First-principles data

Calculations on skutterudite-type NiP₃ with r²SCAN yield a volume of 14.8 Å³/atom. In the lab, it shows a volume of 14.92 Å³/atom (diffraction).
With r²SCAN, we obtain for Li₂Hg₂In [P4/mbm] a volume of 20.0 Å³/atom.
Calculations on RbNaBaH₄ [I4mm] with rev-vdW-DF2 yield a volume of 18.6 Å³/atom.
Calculations on LiAl₇Si₂N₁₀ [P2₁] with r²SCAN yield a volume of 10.1 Å³/atom.
With r²SCAN+rVV10, we obtain for KHg(CN)2I [Cmcm] a volume of 23.9 Å³/atom.
Calculations on Au₄Cd [I4/m] with r²SCAN yield a volume of 17.9 Å³/atom.
With r²SCAN+rVV10, we obtain for ZnCN₂ [R3̄m] a volume of 10.5 Å³/atom. In the lab, ZnCN2 (I-42d) shows a volume of 13.16 Å³/atom (293 K, diffraction).
Calculations on NaNbN₂ [Pnma] with r²SCAN+rVV10 yield a volume of 13.4 Å³/atom.
Calculations on YScCo₄Si₄ [P4/mmm] with r²SCAN yield a volume of 13.9 Å³/atom.
With rev-vdW-DF2, we obtain for GaCl3 [R-3c] a volume of 21.2 Å³/atom. In experiments on GaCl3 (C2/m), the volume is 29.31 Å³/atom (diffraction).
Calculations on CuNbO₂F₂ [Cmcm] with r²SCAN yield a volume of 12.7 Å³/atom.
With r²SCAN, we obtain for CaSnN2 [R-3m] a volume of 13.1 Å³/atom.
Calculations on LiNbS2 [R3m] with r²SCAN yield a volume of 15.9 Å³/atom. Measurements on LiNbS2 (P63/mmc) find a volume of 15.49 Å³/atom (diffraction).
With GGA-PBEsol, we obtain for Li₃MgPd₂Si₂ [R3m] a volume of 13.4 Å³/atom.
Calculations on NbBr₂Cl₃ [C2/m] with r²SCAN+rVV10 yield a volume of 27.9 Å³/atom.
With r²SCAN, we obtain for SrLaBS₄ [P2₁/m] a volume of 22.1 Å³/atom.